DFT results

MACE-MPA-0 (machine-learned potential) gives tetragonal CaLi4N2 in #141 an incompressibility of 61 GPa.

PET-MAD-S 1.6 (machine-learned potential) predicts that tetragonal Ba2O9PbSn3 in #123 (+2.4% [100]/[001] shear strain) has an energy difference ΔE with respect to the unstrained lattice of 2.354 meV per atom and a σ_shear of 2.243 GPa.

GGA-PBEsol predicts that RuW2NbO8 in Cmmm (+3% uniaxial strain along [001]) has a longest center-to-vertex distance in the O coordination polyhedron of 2.086 Å and a mean transverse strain ε_trans of -0.926 %.

r²SCAN predicts that Mg4WSiO8 in P3m1 has a volume of 11 Å3/atom.

r2SCAN+D3(BJ) predicts that trigonal ordered WSe0.5Te1.5 in #164 (at p = 2 GPa) has a volume of 23 Å3/atom.

MACE-MPA-0 (machine-learned potential) predicts that SnGe6Pb in Pm (remark: without LO-TO splitting) has a highest-frequency Γ mode without LO–TO splitting of 238 1/cm.

GW (G0W0 from PBE) gives rock-salt SrSe in Fm-3m (-2.4% uniaxial strain along [001]) a calculated minimum direct energy gap of 4.026 eV. As measured, unstrained SrSe (NaCl type, Fm-3m) has a smallest direct gap of 4.47 eV (single crystal, 2 K, direct gap at X point).

GGA-PBEsol predicts that LiH in Fm-3m has an εs of 14. Experiment gives it a static permittivity of 12.9 (table mostly at 300 K).

HSE06@PBE gives trigonal ordered W0.5Mo0.5S2 in #164 ((0001) biaxial strain, ε = +1%) a calculated energy band gap of 1.3 eV. Experiment gives unstrained W0.5Mo0.5S2 (alloy, P63/mmc) a band gap of 1.4 eV (photoluminescence at ambient conditions).

TASK predicts that In2GaYN4 in Pm has a calculated minimum direct energy gap of 1.612 eV.

GGA-PBE predicts that trigonal Mg2S5SeZn4 in #156 has a volume of 22 Å3/atom.

GGA-PBE predicts that beta-N4Si3 in #176 (initial symmetry P63/m) has a unit cell dimension a of 7.661 Å, a c lattice constant of 2.925 Å, a D_calc of 3.134 g/cm^3, a mean NN distance of 1.744 Å and a shortest Si–X distance (X any atom) of 1.742 Å. Experimentally, N4Si3 (P63/m) has a = 7.608, c = 2.91 Å (β) and a density of 3.2 g/cm³ (β, whisker).

GGA-PBEsol gives fluorite-type F2Mg an εs of 10. In experiments on F2Mg (P42/mnm), the static permittivity is 5.1 (ceramic, hot-pressed).

PBE+D3 gives rhombohedral ordered InSe0.5S0.5 in #160 a calculated energy band gap of 0.4 eV.

MACE-MPA-0 (machine-learned potential) gives tetragonal CNb2Si in #123 (+2% biaxial (001) strain at constant perpendicular cell length) an energy difference ΔE with respect to the unstrained lattice of 17.80 meV per atom and an average in-plane stress (σxx + σyy)/2 (tensile > 0) of 9.592 GPa.

PET-OMat-S (machine-learned potential) predicts that trigonal ordered W0.375Mo0.625N in #156 (remark: without LO-TO splitting) has a highest-frequency Γ mode without LO–TO splitting of 616 1/cm.

SCAN predicts that orthorhombic ordered Zr0.5Ti0.5Si in #26 has a N(E) within ~0.2 eV of EF of 0.263 states/eV per atom.

MACE-MPA-0 (machine-learned potential) predicts that YNbO4 in Pmn21 has an E_f of -3.1 eV per atom.

Tersoff (force field) predicts that orthorhombic ordered Si0.125Ge0.875 in #38 (-1% axial strain in the [010] direction) has an energy difference ΔE with respect to the unstrained lattice of 0.984 meV per atom and a stress along the uniaxial loading direction (positive for tension) of -1.422 GPa.

r²SCAN gives orthorhombic ordered Pd2Ge0.75Si0.25 in #25 a N(E) within ~0.4 eV of EF of 0.431 states/eV per atom.

GGA-PBE predicts that AuPb2Si2 in Aea2 has an E_f of 0.1 eV per atom.

LDA gives orthorhombic I2Ni2OS in #25 (+3.6% [010]/[001] shear strain) (remark: doubtful: it relaxed to a cell whose proportions differ from the given one's by over 8%) an energy difference ΔE with respect to the unstrained lattice of 0.306 meV per atom and a σ_shear of 0.181 GPa.

GGA-PBEsol predicts that rhombohedral ordered MgS0.5Se0.5 in #166 ((11-20) biaxial strain, ε = -1.2%) has a volume of 18 Å3/atom.

GGA-PBE predicts that CaCdSn6S8 in P-42m has a volume of 33 Å3/atom.